- AlNbC2 in R-3m: LDA mean density of states in a window of roughly ±0.2 eV centred on EF 0.194 states/eV per atom, Fermi-surface average of vF 6.606 10⁵ m/s
- Zr₃Fe(100) surface in Cmcm, 8.1 Å film: r2SCAN+rVV10 net spin moment 0.31 μB/atom
- ZrTi3Fe4 in P4/mmm, neutral Zr-on-Ti antisite (site 2 of 3), 32-atom cell, from the pure elements: HSE06 (remark: doubtful: it includes the strain energy of another functional's geometry) E_f 0.62 eV
- VPt3 in Pm-3m: SCAN+rVV10 mean density of states in a window of roughly ±0.4 eV centred on EF 0.802 states/eV per atom, spin polarisation in the vicinity of the Fermi level 51.64 %, maximum local spin moment 1.655 μ_B [expt.: VPt3 (phase not stated): ordered moment = 1 μB (for V, 1.7 K, atomically ordered)]
- SnGeO3 in P21/c, sheet, 2 layers: r2SCAN+rVV10 conduction-band effective mass 0.64 m_0
- Sc₄Sb₂AsTe in P2/m: HSE06 mean density of states in a window of roughly ±0.4 eV centred on EF 0.271 states/eV per atom
- Tl₄InBr₅(110) surface in I4/m, 22.0 Å film: HISS+SOC valence band maximum below the vacuum level 5.65 eV
- Ti₂Ru₃Ir₃Al₄ in Imm2, Fe on the Ir site (Fe_Ir) (next to 6 Al, 4 Ir, 2 Ru and 2 Ti), 1 in 6: r2SCAN mean density of states in a window of roughly ±0.4 eV centred on EF 0.349 states/eV per atom
- InAl₄P₃Sb₂(112̄0) surface in R3m, 6.2 Å film: PBEsol E_surf 0.71 J/m2
- CrMn₂Co(110) surface in P4/mmm, 4.0 Å film: PBEsol (remark: doubtful) mean NN distance 2.352 Å, slab thickness between the outermost nuclei 2.030 Å, minimum interatomic distance 2.339 Å
- Mg₁₂In₃Ga in P4/mmm, Al on the Mg site (Al_Mg) (site 4 of 5), 1 in 48: HSE06 substitution energy 0.26 eV
- Ga₇NAs₆ in I4̄m2, Al on the Ga site (Al_Ga) (site 2 of 4), 1 in 14: PBEsol+D3(BJ) (remark: doubtful: it includes the strain energy of another functional's geometry) substitution energy -0.17 eV
- Ba3TiAl2O9 in P-3m1: PBEsol atomic volume 12.1 Å³ per atom
- body-centered cubic tantalum, substitutional Re (Re_Ta), 1 in 32: r2SCAN a 3.298 Å, average distance from the impurity site to the 8 nearest atoms 2.789 Å, relative change in mean atomic volume -0.714 %
- TiSn₂S₂Se₄ in Cm, P on the Se site (P_Se) (site 1 of 4), 1 in 12: r2SCAN+D3(BJ) substitution energy 1.97 eV
- paraguanajuatite (bismuth selenide): DD-r2SCANH calculated max. energy gap near EF 0.914 eV, calculated electronic gap between occupied and empty levels 0.914 eV [expt.: band gap = 0.27 eV (tetradymite, 298 K)]
- Mg₂Cd₂ZnS₃Se₂ in Cm: HSE06 heat of formation -1.08 eV per atom
- Sc₃RhGa₃Si₂ in P6̄2m: PBEsol mean density of states in a window of roughly ±0.2 eV centred on EF 0.307 states/eV per atom, G_Hill 77.21 GPa, E_Hill 190.5 GPa, second-order elastic constant C11 202.6 GPa, second-order elastic constant C12 66.48 GPa, second-order elastic constant C13 81.53 GPa
- Mg3Y3Au2Ga in P-62m, (10-10) surface, 13.1 Å film: PBEsol E_surf 1.34 J/m2
- Ga₇CoN₈ in P4/mmm, far pair: PBEsol (remark: doubtful) net spin magnetic moment per cell 0.469 μ_B, maximum local spin moment 0.219 μ_B, pair binding energy (negative = bound) 0.463 eV
- Ta5Ru6Cu in Immm, neutral H interstitial, 24-atom cell: r2SCAN max. displacement of host atoms 0.246 Å
- LaSnSe in I4/mmm, neutral Sn vacancy (V_Sn), 30-atom cell, from the pure elements: PET-MAD-S 1.6 (machine-learned potential) E_f 1.21 eV
- NbIr in Pmma, Ru on the Nb site (Ru_Nb) (site 2 of 2), 1 in 12: r2SCAN a 13.70 Å, lattice constant b 2.838 Å, length of lattice vector c 4.837 Å, average distance from the impurity site to the 12 nearest atoms 2.782 Å, relative change in mean atomic volume -1.221 %
- NbS in P-3m1, C substituting for S, 1 in 18: r2SCAN a 3.293 Å, length of lattice vector c 6.579 Å, average distance from the impurity site to the 6 nearest atoms 2.315 Å, relative change in mean atomic volume -1.055 %
- CsPbBr₃ (cesium lead bromide) in Cmcm: PBEsol atomic volume 37.2 Å³ per atom [expt.: CsPbBr3 (Pnma): volume = 39.83 Å³/atom (diffraction)]
- CdHgTe₂ in P3m1, neutral Te vacancy (V_Te) (site 2 of 6), 36-atom cell, from the pure elements: MACE-MPA-0 (machine-learned potential) E_f 2.81 eV
- MoRu(100) surface in C2, 3.5 Å film: vdW-DF-cx work function Φ 4.04 eV
- Si₃CO₈ in C2: PBEsol heat of formation -2.34 eV per atom
- Rh₄CuAl₅ in P4/mmm, Ru on the Rh site (Ru_Rh) (site 2 of 2), 1 in 16: HSE06 mean density of states in a window of roughly ±0.4 eV centred on EF 0.158 states/eV per atom
- InAuAs₂(010) surface in C2/m, 7.4 Å film: r2SCAN calculated E_gap 0.00 eV
- Sm₂OS₂(010) surface in P2₁/c, 3.5 Å film: PBEsol mean NN distance 2.364 Å, slab thickness between the outermost nuclei 3.162 Å, minimum interatomic distance 2.161 Å
- LaYRu₄ in F4̄3m, Co on the Ru site (Co_Ru), 1 in 16: N12 (remark: doubtful: it includes the strain energy of another functional's geometry) substitution energy -0.06 eV